DFT results

| crystal | symmetry | case | theory | computed bandgap [eV] | measured |
|---|---|---|---|---|---|
| TiV4W | F-43m | - | HSE06 | 0.00 | - |
| Sn2As2Te5 | P-3m1 | P-3m1 order with 14% unlike pairs | HSE06 | 0.00 | - |
| Ge3Si4 | C2/m, no. 12 | using the Pt3Si4 cell parameters | OFR2 | 0.00 | - |
| Hf3B4 | Immm | - | r2SCAN | 0.00 | - |
| Zn12TaHfY2 | P-6m2, no. 187 | - | OFR2 | 0.00 | - |
| CdMgCl2 | P63/mmc, no. 194 | - | TASK | 0.60 | - |
| cubic hafnium(IV) nitride | - | +3% equibiaxial strain in (110), other strain components zero | GW (G0W0 from PBEsol) | 1.73 | unstrained Hf3N4 (cubic Th3P4 type, I-43d): band gap 1.8 eV (nearly direct; spectroscopy combined with theory, soft X-ray spectroscopy) |
| V2GaInO8 | P-1, no. 2 | - | HSE06 | 3.30 | - |
| Pd2SSe | P-4m2, no. 115 | - | LDA | 0.00 | - |
| Al5InP2Sb4 | Cm, no. 8 | - | evGW@r2SCAN | 1.17 | - |
| TiZr2HfN2 | Amm2, no. 38 | - | WC | 0.00 | - |
| USAs | P4/nmm, no. 129 | - | AM05 | 0.00 | band gap 0 eV (a metal, no gap) |
| NiPt2Zr3Ge3 | P3m1, no. 156 | (11-20)-plane biaxial strain: +1% | DSH+SOC | 0.77 | - |
| Ru7Ni | P-6m2, no. 187 | (10-10)-plane biaxial strain: -0.5% | PBEsol | 0.00 | - |
| Mg2ZrPbO6 | R3 | - | LDA | 2.27 | - |
| perovskite lutetium nickelate | Pnma, no. 62 | applied [010]–[100] shear of +4.5% | PBEsol | 0.00 | - |
| Sn4SeS3 | Cm, no. 8 | ordered Cm structure with 40% unlike-atom pairs | evGW0@r2SCAN | 0.55 | SnS0.75Se0.25 (alloy, orthorhombic, Pnma): smallest direct gap 1.2 eV (film, UV-Vis transmission) |
| Nb2VS3Se3 | P3m1, no. 156 | - | r2SCAN+rVV10 | 0.00 | - |
| PbTi4C2Se | P-6m2, no. 187 | using the Zr4PbC2Se cell parameters | HSE06 | 0.00 | - |
| Zr3MgN4 | I4/mmm, no. 139 | - | WC | 0.00 | - |
| W2NiLa2Sr2O12 | R-3m, no. 166 | at 10 gigapascals | r2SCAN | 2.38 | - |
| MoNb2O8 | Cmm2, no. 35 | - | MS-PBEl | 1.56 | - |
| Au4Cd3Sr | P3m1, no. 156 | - | LDA | 0.00 | - |
| Pt5Cr | Pm, no. 6 | - | optB86b-vdW | 0.00 | - |